evGW@r2SCAN run on Zn4Mg2Se5Te (space group Cm) finished: theoretical minimum direct band gap = 2.786 eV
DD-r2SCANH run on HfLa2MgO6 (space group R3) finished: theoretical minimum direct band gap = 7.268 eV, median energy of optical transitions = 11.26 eV
HISS run on InSbSe4 (space group P-1) finished: theoretical VBM–CBM gap = 0.00 eV
r2SCAN run on AlInIr2Ti2Mg2 (space group P-4m2), (001) in-plane biaxial strain of -0.5% (remark: doubtful) finished: effective mass of electrons = 3.79 m₀
LDA run on C2F6Hg2O6S2 (space group P-1), P = 1.5 GPa (remark: doubtful) finished: effective mass of electrons = 3.99 m₀
PET-MAD-S 1.6 (machine-learned potential) run on SnAu2P2 (space group P-3m1) (remark: without LO-TO splitting) finished: highest-frequency Γ mode without LO–TO splitting = 192 1/cm
r2SCAN+D3(BJ) run on 1T-NbSe2 (space group P-3m1), +2.4% [11-20] uniaxial strain finished: atomic volume = 22.1 Å3/atom [observed: unstrained NbSe2 (P-6m2): volume 21.56 Å³/atom (diffraction)]
PBEsol run on SnInCu (space group P4mm), P = 1 GPa finished: theoretical VBM–CBM gap = 0.00 eV
GLLB-SC run on Ti4Pb2O9F2 (space group C2/m), under biaxial strain of +2% in the (010) plane, other dimensions fixed finished: directionally averaged hole effective mass (harmonic mean) = 2.857 m₀
r2SCAN run on NiLa2O4 (space group I4/mmm), (001) in-plane biaxial strain of +1% finished: (001) out-of-plane strain = -0.748 %
MEAM (force field) run on Co4Pd (space group I4/mmm) (remark: without LO-TO splitting) finished: highest-frequency Γ mode without LO–TO splitting = 294 1/cm
r2SCAN+D3(BJ) run on C18H12Br4 (space group P-1), +2.4% biaxial strain in the (001) plane (remark: doubtful) finished: effective mass of electrons = 0.78 m₀